Simulation summary

r2SCAN run on monoclinic GeO8Si2Sn (C2) (remark: doubtful: it includes the strain energy of another functional's geometry) finished: formation energy per atom = -2.32 eV atom⁻¹
PET-MAD-S 1.6 (machine-learned potential) run on orthorhombic C5Hf2NbTi2 (Imm2) finished: formation energy per atom = -1.01 eV atom⁻¹
PET-MAD-S 1.6 (machine-learned potential) run on AgCuSnSe3 (Cm) finished: formation energy per atom = -0.31 eV atom⁻¹
PET-OMat-S (machine-learned potential) run on marcasite-type RuSb2 (Pnnm) finished: formation energy per atom = -0.22 eV atom⁻¹; vs experiment: formation enthalpy = -50.4 kJ/mol (give or take 0.016, by direct synthesis calorimetry)
PBE run on trigonal HfLiYZr (P3m1) finished: formation energy per atom = 0.17 eV atom⁻¹
r2SCAN run on monoclinic C3NbW2 (Cm) finished: formation energy per atom = -0.22 eV atom⁻¹
MACE-MPA-0 (machine-learned potential) run on monoclinic LuO3Y (C2/m) finished: formation energy per atom = -3.70 eV atom⁻¹
SevenNet-l3i5 (machine-learned potential) run on orthorhombic CN2Ta3 (Amm2) finished: formation energy per atom = -0.90 eV atom⁻¹
SevenNet-0+D3(BJ) (machine-learned potential) run on Rb2Sn2O3 (R-3m) finished: formation energy per atom = -1.53 eV atom⁻¹
r²SCAN+rVV10 run on orthorhombic BaHfO6PbZr (Pmmm) (remark: doubtful: it includes the strain energy of another functional's geometry) finished: formation energy per atom = -3.28 eV atom⁻¹
PET-MAD-S 1.6 (machine-learned potential) run on rhombohedral AsClTa (R3m), free-standing 2D crystal, 1L nanosheet (remark: doubtful: it includes the strain energy of another functional's geometry) finished: formation energy per atom = -0.62 eV atom⁻¹
r2SCAN run on monoclinic O3RbTa (remark: doubtful: it includes the strain energy of another functional's geometry) finished: formation energy per atom = -2.88 eV atom⁻¹
WC run on TaW2MoN4 (P3m1) (remark: doubtful: it includes the strain energy of another functional's geometry) finished: formation energy per atom = -0.83 eV atom⁻¹
PET-OMAD-S (machine-learned potential) run on MoReS4 (Pm) (remark: doubtful: it includes the strain energy of another functional's geometry) finished: formation energy per atom = -0.68 eV atom⁻¹
PBE+D3(BJ) run on rhombohedral BiTe3Y (R3m), free-standing 2D crystal, 1L nanosheet finished: formation energy per atom = -0.71 eV atom⁻¹
LDA run on HfCl4 (P2/c) (remark: doubtful: it includes the strain energy of another functional's geometry) finished: formation energy per atom = -2.04 eV atom⁻¹; vs experiment: formation enthalpy = -237 kcal/mol (298 K)
PBE+D3 run on monoclinic Bi2SSb2Se3Te2 (Pm) (remark: doubtful: it includes the strain energy of another functional's geometry) finished: formation energy per atom = -0.28 eV atom⁻¹
r2SCAN run on PbSnSe2 (P4/nmm) (remark: doubtful: it includes the strain energy of another functional's geometry) finished: formation energy per atom = -0.55 eV atom⁻¹
PBEsol run on corundum-type In2O3 (R-3c) finished: formation energy per atom = -1.66 eV atom⁻¹; vs experiment: formation enthalpy = -925.92 kJ/mol (α, 298 K)
MACE-MPA-0 (machine-learned potential) run on orthorhombic SiSn (Pmma) finished: formation energy per atom = 0.14 eV atom⁻¹
LDA run on rhombohedral Hg2SSe2TeZn2 (R3m) finished: formation energy per atom = -0.34 eV atom⁻¹
rSCAN run on Al6Te2SSe3, sheet (remark: doubtful: it includes the strain energy of another functional's geometry) finished: formation energy per atom = -0.73 eV atom⁻¹
r2SCAN run on rocksalt PbTe (Fm-3m) (remark: doubtful: it includes the strain energy of another functional's geometry) finished: formation energy per atom = -0.51 eV atom⁻¹; vs experiment: formation enthalpy = -68.6 kJ/mol (altaite, 298.15 K)
SevenNet-l3i5 (machine-learned potential) run on fluorite CaF2 finished: formation energy per atom = -3.97 eV atom⁻¹; vs experiment: formation enthalpy = -1229.3 kJ/mol, or -4.2469 eV/atom (fluorite, 298 K)